Calculated properties

| crystal | space group | functional | enthalpy of formation [eV per atom] | experiment |
|---|---|---|---|---|
| Zn3P2 | Pn-3m | PBEsol | 0.0 | Zn3P2 (P42/nmc): formation enthalpy = -160 kJ/mol, or -0.33 eV/atom (298 K, thermochemical tables) |
| 2H-tantalum disulfide | P63/mmc | r2SCAN+rVV10 | -1.3 | formation enthalpy = -354 kJ/mol (powder, Kubaschewski's thermochemical tables) |
| Mn3Sb | Pm-3m | PBEsol | 0.1 | - |
| ZrSi5Ge6 | P3m1 | PBE | 0.1 | - |